First-principles data

Crystal & Symmetry & Case & Theory & Result & lab value \\
\hline
Ge2C3 & R3m & at 6 GPa & rVV10 & lattice parameter a 2.882 Å; unit-cell edge length c 45.87 Å; mass density 5.476 g/cm3; mean NN distance 1.790 Å; smallest first-neighbour distance of germanium 1.858 Å; maximum first-shell Ge–neighbour separation r_max 2.523 Å & - \\
Ge3N4 & P31c & - & DFT (PBEsol) & lattice parameter a 8.224 Å; unit-cell edge length c 5.947 Å; mass density 5.223 g/cm3; mean NN distance 1.834 Å & a = 8.202, c = 5.941 Å (powder), density 5.25 g/cm³ (α) \\